Compound, Symmetry, System, Functional, Result, experiment
hexagonal cesium manganese trichloride (CsMnCl₃), "P6₃/mmc, no. 194", -, r2SCAN+U, maximum local moment m_max 4.49 Bohr magnetons; saturation magnetization 0.00 T; energy advantage of parallel spin alignment over the best alternative arrangement -24 meV per magnetic atom, -
tetragonal BaCo₂P₂, "I4/mmm, no. 139", -, DFT-r2SCAN, volumetric mass density 5.90 g/cm³; energy above the convex hull of competing phases -92 meV/atom; crystal binding energy relative to isolated atoms 4.51 eV atom⁻¹; total density of states (TDOS) at E_F 0.48 per eV per atom, -
rhombohedral GdLiS₂, "R-3m, no. 166", -, DFT-r2SCAN, volume per atom 20.9 Å³ per atom, -
NaF, P63/mmc, -, DFT-PBE, ΔH_f -2.67 eV atom⁻¹, "NaF (rocksalt, Fm-3m): formation enthalpy = -576.5 kJ/mol (298 K)"
orthorhombic dimagnesium silicate (Mg₂SiO₄), "Cmc2₁, no. 36", -, DFT-r2SCAN, ΔH_f -2.87 eV atom⁻¹, Mg2SiO4 (Pnma): formation enthalpy = -2174 kJ/mol (298 K)
orthorhombic Bi₂CdMg₂, "Pbcn, no. 60", -, DFT-r2SCAN, ΔH_f -0.16 eV atom⁻¹, -
orthorhombic Al₄BiSe₅, "Pmm2, no. 25", "gap: HSE06, wavelength: 589, thickness: 500", "r2SCAN+rVV10 with independent particles and HSE06's gap, at 589 nm", refractive index at 589 nm (for photon energies below the direct gap) 2.91; double refraction at 589 nm (if that is longer than the direct-gap wavelength) 0.344, -
tetragonal dicobalt boride (Co₂B), "I4/mcm, no. 140", -, DFT-r2SCAN, maximum local moment m_max 1.43 Bohr magnetons; unsigned degree of spin polarisation at E_F 47 %; energy advantage of parallel spin alignment over the best alternative arrangement 46 meV per magnetic atom, "ordered moment = 0.8 μB (tetragonal CuAl2-type, for Co)"